Calculated properties

CaCl2-type CaBr2 (Pnnm), -1% uniaxial deformation along [010] / DFT-PBEsol / V/N: 32 Å3/atom; vs experimental value: unstrained CaBr2 (Pnnm): volume = 32.74 Å³/atom (diffraction)
TiSiO4 (Cmmm) / DFT-PBE / V/N: 9 Å3/atom